DFT results

| crystal | symmetry | system | method | remark | result | measured |
|---|---|---|---|---|---|---|
| PdSi | Pmmn | - | DFT-PBE | - | volume per atom 14.5 Å^3/atom | PdSi (Pnma): volume 14.51 Å³/atom (diffraction) |
| Sb2Te3 | R-3m | ε_[11-20] = +3%, uniaxial | PBE+D3(BJ) | - | min. optical phonon freq. at Γ (imag. as negative) 51.98 cm⁻¹ | - |
| LiNbO3 | C2/m | +1% uniaxial strain along [010] | DFT-PBEsol | - | volume per atom 12.1 Å^3/atom | unstrained LiNbO3 (R3c): volume 10.62 Å³/atom (293 K, diffraction) |
| Zn3SSeTe | P3m1 | - | PW91 | - | formation energy from the elements -0.62 eV/atom | - |
| wurtzite GaN | - | +1% strain along the [11-20] axis, no transverse cell relaxation | GFN1-xTB (tight binding) | - | strain energy 0.705 meV/atom; uniaxial stress (+ tensile, − compressive) 1.729 GPa | - |
| MoP | P6_3/mmc | - | DFT-r2SCAN | - | volume per atom 14.4 Å^3/atom | MoP (P-6m2): volume 14.35 Å³/atom (diffraction) |
| stishovite (SiO2) | - | - | r²SCAN+D3(BJ) | doubtful: it includes the strain energy of another functional's geometry | formation energy from the elements -2.98 eV/atom | formation enthalpy -874.4 kJ/mol (stishovite, 298 K) |
| WSSe | - | sheet | DFT-HSE06 | doubtful | electron affinity (EA) 3.95 eV | - |